Task: estimate the r2SCAN+U result for MgNiTi2O6 (#146).
Answer: formation energy -2.87 eV/atom

Q: What does r²SCAN give for tetragonal LaPt2Ge2 (spin-unpolarized)?
A: The formation energy is -1.03 eV/atom.

Task: estimate the r2SCAN+U result for Nb2VO6 (#14).
Answer: crystal density 5.30 g/cm3

Task: estimate the r²SCAN result for GeTc2O6 (#162).
Answer: theoretical minimum direct energy gap 1.45 eV

Task: estimate the r2SCAN+rVV10 result for FeAsO3 (#148).
Answer: crystal density 4.47 g/cm3, energy above the lowest-energy combination of other phases 52 meV atom⁻¹ and cohesive energy 4.77 eV/atom

Task: estimate the r²SCAN result for AgTiF5 (#44).
Answer: total magnetic moment per atom 0.00 μB/atom

Q: What does GGA-PBE give for Rb3GdV2O8 (#164)?
A: The formation energy is -2.56 eV/atom.

Q: What does r²SCAN give for K2Cu3FeS4 (#21)?
A: The maximum magnetic moment on an individual atom is 3.40 μ_B, the μ0M is 0.00 T and the lowest energy among non-FM spin configurations, referenced to FM is -34 meV per magnetic atom.
Measurements on K2Cu3FeS4 (tetragonal ThCr2Si2 type, I4/mmm) find an ordered moment of 3.06 μB (for Fe, 1.7 K, neutron powder diffraction).